Crystal & Space group & experimental value & Functional & Result \\
\hline
LaCr$_{2}$C$_{2}$ & Fddd & - & DFT-r2SCAN & largest spin magnetic moment in an atom-centered sphere 1.64 Bohr magnetons; energy of the lowest competing magnetic order relative to the lowest altermagnetic order -152 meV per magnetic atom \\
LiNiO$_{2}$ & P2$_{1}$/c & - & r2SCAN+U & largest spin magnetic moment in an atom-centered sphere 0.99 Bohr magnetons; energy of the lowest competing magnetic order relative to the lowest altermagnetic order -2.6 meV per magnetic atom \\
Cu$_{2}$Mn$_{3}$O$_{8}$ & C2/m & - & r2SCAN+U & largest spin magnetic moment in an atom-centered sphere 2.62 Bohr magnetons \\
Mg$_{6}$MnSe$_{8}$ & Fm$\bar{3}$m & - & DFT-r2SCAN & largest spin magnetic moment in an atom-centered sphere 3.37 Bohr magnetons \\
SrTcO3 & Imma & SrTcO3 (perovskite, Pnma): ordered moment 1.9 μB (powder, for Tc, earlier experiment) & DFT-r2SCAN & largest spin magnetic moment in an atom-centered sphere 1.49 Bohr magnetons; avg. spin splitting (VBM − 1 eV to VBM) 0.021 eV; average spin splitting within 1 eV above the conduction band minimum 0.017 eV; energy of the lowest competing magnetic order relative to the lowest altermagnetic order 79 meV per magnetic atom \\
CeB$_{2}$C & R$\bar{3}$m & - & DFT-r2SCAN & largest spin magnetic moment in an atom-centered sphere 0.61 Bohr magnetons \\
Cu$_{2}$CoGa & F$\bar{4}$3m & - & DFT-r2SCAN & largest spin magnetic moment in an atom-centered sphere 1.57 Bohr magnetons \\
Ti$_{2}$Fe$_{2}$RhPtGa$_{2}$ & P$\bar{4}$m2 & - & DFT-r2SCAN & largest spin magnetic moment in an atom-centered sphere 2.10 Bohr magnetons \\
Na$_{3}$ZrV$_{2}$S$_{6}$ & C2/m & - & DFT-r2SCAN & largest spin magnetic moment in an atom-centered sphere 2.01 Bohr magnetons \\
Ag$_{3}$OF$_{2}$ & C2/m & - & DFT-r2SCAN & largest spin magnetic moment in an atom-centered sphere 0.34 Bohr magnetons \\
La$_{3}$CoBi & Pnma & - & r2SCAN+rVV10 & largest spin magnetic moment in an atom-centered sphere 0.16 Bohr magnetons \\
LiTi$_{2}$O$_{4}$ & C2/m & - & r2SCAN+U & largest spin magnetic moment in an atom-centered sphere 0.49 Bohr magnetons \\